When rutile germanium dioxide [P42/mnm] is calculated with revPBE+D3, the C33 is 511 GPa, the C44 is 138 GPa and the C66 is 243 GPa. Experimentally, it has a C33 of 599.4 GPa (rutile structure, 298 K), a C44 of 161.5 GPa (rutile structure, 298 K) and a C66 of 258.4 GPa (rutile structure, 298 K).

When grossular (Ca3Al2Si3O12) is calculated with revPBE, the C33 is 271 GPa, the C44 is 90.3 GPa and the C66 is 90.3 GPa. When it is measured, the C44 is 105 GPa (295 K, Brillouin scattering).